Calculations on BaCuGe (#194) with DFT-r2SCAN yield a compression modulus of 51 GPa.
Calculations on ScMnCo2 (#156) with DFT-r2SCAN yield a crystal density of 6.48 g/cc, an E_coh of 4.40 eV atom⁻¹ and a DOS(EF) of 0.55 per eV per atom.
With r²SCAN+rVV10, we obtain for chalcopyrite AgInSe2 a cell volume per atom of 28 Å^3/atom. Experiment gives AgInSe2 (I-42d) a volume of 27.27 Å³/atom (diffraction).
Calculations on CsKRh2Te4 (#166) with DFT-r2SCAN yield a cell volume per atom of 30 Å^3/atom.
Calculations on Co2Pt (#63) with DFT-r2SCAN yield a maximum local moment m_max of 2.07 Bohr magnetons, a μ_0M_s of 1.31 T, a Fermi-level spin polarization magnitude of 49 % and an energy of the lowest non-ferromagnetic order relative to the ferromagnetic state of 141 meV per magnetic atom.
Calculations on LuThPd2 (#38) with PBEsol, at 300 K with vibrations yield a finite-temperature volume V at 300 K (DFT-PBEsol, vibrations included) of 22.23 Å^3/atom.
With DFT-r2SCAN, we obtain for KNa2Ag3As2 (#166) a formation energy per atom of -0.4 eV atom⁻¹.
Calculations on Rb3NiO2(TeO3) (P-1) with DFT-r2SCAN yield a cell volume per atom of 22 Å^3/atom.
Calculations on Mn3Fe4Co2Si3 (#44) with DFT-PBE yield a calculated band-gap energy of 0.0 eV.
With DFT-r2SCAN, we obtain for La6Co13In (I4/mcm) a formation energy per atom of -0.1 eV atom⁻¹.
Calculations on YMgAgP2 (#156) with DFT-HSE06 yield a calculated minimum direct band gap of 2.12 eV.
Calculations on KVCl3 (#194) with r²SCAN+U+rVV10 yield a formation energy per atom of -1.9 eV atom⁻¹. In experiments on KVCl3 (phase not stated), the formation enthalpy is -235.1 kcal/mol.
Calculations on Cs2PdO2 (#71) with DFT-PBE yield a cell volume per atom of 21 Å^3/atom.
With DFT-PBE, we obtain for AgPO3 (#76) a cell volume per atom of 22 Å^3/atom. Measurements on AgPO3 (P21/c) find a volume of 13.11 Å³/atom (diffraction).
With HSEsol, we obtain for MgBeSiC2 (#10) a calculated minimum direct band gap of 2.87 eV and a crystal density of 3.05 g/cc.
With DFT-r2SCAN, we obtain for Rb3Mn2Br7 (I4/mmm) a r²SCAN-calculated μ_0M_s of 0.00 T.
Calculations on CaIr2O4 (R-3m) with r²SCAN+rVV10 yield a formation energy per atom of -1.3 eV atom⁻¹.
Calculations on CuAl (#187) with DFT-r2SCAN yield a magnetization M of 0.0 Bohr magnetons per atom.
With PBE+U linear response, we obtain for MnV3O6 (#1) (transition: Curie) a θCW (linear response) of -110 K and a magnon band width W_mag (linear-response method) of 136 meV.
With DFT-r2SCAN, we obtain for LiThRhSn (F-43m) a cell volume per atom of 20 Å^3/atom.
With DFT-PBE, we obtain for LaCo2As2 (#129) a crystal density of 8.01 g/cc, an E_hull (compound itself excluded from the hull) of -9 meV per atom, an E_coh of 4.79 eV atom⁻¹ and a DOS(EF) of 0.64 per eV per atom.
Calculations on YTiGe (#129) (non-spin-polarized) with DFT-r2SCAN yield a crystal density of 5.52 g/cc, an E_coh of 5.01 eV atom⁻¹ and a DOS(EF) of 0.84 per eV per atom.
With DFT-PBE, we obtain for Gd2HfO4Te (#123) a formation energy per atom of -3.0 eV atom⁻¹.
Calculations on RbMnGa2O5 (#40) with r²SCAN+U yield a calculated band-gap energy of 2.0 eV.
With spin-polarised G0W0@r²SCAN, we obtain for ScCrV2O6 (R3) (start: r²SCAN) a r²SCAN-based G₀W₀ offset of the lowest unoccupied d level above the conduction band edge of 0.00 eV.
Calculations on MgMnTe2 (Pna21) with r²SCAN+rVV10 yield a formation energy per atom of -0.8 eV atom⁻¹.
With DFT-r2SCAN, we obtain for Ce3Ta2N6 (#139) (remark: the magnetic order is undecided) a maximum local moment m_max of 0.91 Bohr magnetons, a μ_0M_s of 0.22 T, a Fermi-level spin polarization magnitude of 59 % and an energy of the lowest non-ferromagnetic order relative to the ferromagnetic state of 2 meV per magnetic atom.
Calculations on LiFeCrOsO6 (#146) with DFT-r2SCAN yield a calculated band-gap energy of 1.0 eV.
With DFT-r2SCAN, we obtain for Mn3Co4Ga (#123) a cell volume per atom of 11 Å^3/atom.
Calculations on RbBaCrO4 (#40) with r²SCAN+U yield a magnetization M of 0.1 Bohr magnetons per atom.
With r²SCAN+rVV10 with independent particles and G0W0's gap, at long wavelengths, we obtain for Rb2Sn2O3 (#199) (gap: G0W0, wavelength: 450, thickness: 500) a long-wavelength refractive index (IPA) of 1.99 and a long-wavelength birefringence in the independent-particle approximation of 0.000.
With r²SCAN+U, we obtain for NaMnF3 (#221) a cell volume per atom of 14 Å^3/atom. In experiments on NaMnF3 (Pnma), the volume is 12.76 Å³/atom (diffraction).